crystal & symmetry & system & experiment & theory & remark & result \\
\hline
Cu2GeHgSeTe3 & Cm, monoclinic & - & - & rSCAN & - & near-Fermi-level density of states (DOS, window half-width ≈ 0.2 eV) 0.053 states/eV per atom \\
CaLu2O4 & Fd-3m, cubic & - & - & MN15 & - & calculated lowest direct bandgap 6.423 eV \\
BeTe2Zn & P-4m2, tetragonal & under biaxial strain of -1.5% in the (001) plane & - & PET-OMat-S+D3(BJ) (machine-learned potential) & - & E_strain 2.745 meV/atom; mean biaxial stress (tension positive) -1.222 GPa \\
Fe3NiSi4 & R3 & at 5 GPa & - & LAK & - & net magnetic moment μ 0.3 μB per atom \\
PtS10Ti4 & C2/m, monoclinic & under biaxial strain of +3% in the (001) plane & - & rev-vdW-DF2 & - & E_strain 14.07 meV/atom; mean biaxial stress (tension positive) 4.010 GPa \\
Cu4La2P3 & I-4m2, tetragonal & - & - & r2SCAN & - & average volume per atom 18 Å³ per atom \\
As3CsMg2Pb2 & Pmmm, orthorhombic & - & - & PET-MAD-S 1.6 (machine-learned potential) & without LO-TO splitting & maximum zone-center phonon frequency (no LO-TO splitting) 259 cm-1 \\
Ba2PbS3 & P-3m1, trigonal & lattice parameters set to Ba2CaS3 values & - & HSE06 & - & calculated lowest direct bandgap 2.873 eV \\
AsSb2SeY4 & P2/m, monoclinic & - & - & PBEsol & - & average volume per atom 26 Å³ per atom \\
C7H5IO2 & P21, monoclinic & P = 1.5 GPa & - & rVV10 & - & calculated lowest direct bandgap 1.936 eV \\
RuIr3Co4 & C2/m & spins parallel & - & SOGGA & - & net magnetic moment μ 0.7 μB per atom \\
NiSi4Ta2Ti & Pmm2, orthorhombic & - & - & HSE06 & - & formation enthalpy -0.3 eV/atom \\
ordered Cd0.6Mg0.4Se & Imm2, orthorhombic & - & - & PBEsol & - & formation enthalpy -0.8 eV/atom \\
Ta2Ru3CrN6 & C2/m & - & - & PBEsol+DMFT & - & largest long-lived d-shell local moment in the paramagnetic state 1.000 μ_B; largest instantaneous d-shell magnetic moment 2.065 μ_B; mass enhancement factor 1.559 \\
C4H6N4O3S2 & P-1 & -0.5% biaxial strain in the (100) plane & unstrained C4H6N4O3S2 (P-1): volume 10.81 Å³/atom (100 K, diffraction) & PET-MAD-S 1.6+D3(BJ) (machine-learned potential) & - & average volume per atom 11 Å³ per atom \\
Al3As3Ga4P4 & R3m, rhombohedral & - & - & r2SCAN & - & average volume per atom 21 Å³ per atom \\
HgPbS2 & P4/mmm, tetragonal & - & - & PBEsol & - & average volume per atom 23 Å³ per atom \\
Al2Co3Fe & P4/mmm, tetragonal & - & - & PBEsol+SOC & - & net magnetic moment μ 0.8 μB per atom \\
Ag2F6U & P-62m, hexagonal & - & - & PBEsol & without LO-TO splitting & maximum zone-center phonon frequency (no LO-TO splitting) 451 cm-1 \\
thiourea (CH4N2S) & Pnma, orthorhombic & - & - & DD-r2SCANH & - & calculated bandgap energy 6.2 eV \\
MgSc2Se4 & I-4, tetragonal & - & - & HSE06 & - & average volume per atom 30 Å³ per atom \\
Ta2VO6 & P42/mnm & +2% biaxial strain in the (001) plane & - & r2SCAN & not the ground state & calculated bandgap energy 0.4 eV \\
NTa2 & P-31m, trigonal & under biaxial strain of +0.75% in the (0001) plane & - & r2SCAN & - & (0001) out-of-plane strain -0.593 % \\
C2LuPt & P4/nmm, tetragonal & - & - & HSE06 & - & calculated bandgap energy 0.0 eV \\
SO3 & P21/c & - & - & SCAN & - & onset energy of strong light absorption (abs. coeff. 10/μm) 7.080 eV; optical reflectance for 589 nm light 6.783 %; refractive index n (λ = 589 nm) 1.704; absorption index k at 589 nm 0.000; refractive index n (λ = 193 nm) 2.044; absorption index k at 193 nm 0.002 \\
Ag2SnS2Te & Cmc21 & +1% uniaxial strain along [100] & - & HSE06 & - & a-axis length 12.63 Å; lattice parameter b 7.399 Å; unit-cell edge length c 7.093 Å; D_calc 5.271 g/cc; average nearest-neighbour interatomic distance 2.511 Å; shortest bond length from S to its first coordination sphere 2.380 Å \\
Cd4Pb2SSe5 & P3m1, trigonal & - & - & PBEsol & - & average volume per atom 30 Å³ per atom \\
CuBS2 & I-42d & -1.6% biaxial strain in the (100) plane & - & PET-OMAD-S (machine-learned potential) & - & E_strain 3.823 meV/atom; mean biaxial stress (tension positive) -2.826 GPa \\
Au2Mn & I4/mmm & - & - & TPSS & doubtful: it includes the strain energy of another functional's geometry & formation enthalpy -0.1 eV/atom \\
ZrCo7 & Fm-3m & - & - & r2SCAN & - & average volume per atom 12 Å³ per atom \\
S3Zr2 & C2/m, monoclinic & -0.75% [100] uniaxial strain & - & SevenNet-0 (machine-learned potential) & - & average volume per atom 21 Å³ per atom \\
Au9Zn2 & C2/m & - & - & r2SCAN & - & average volume per atom 17 Å³ per atom \\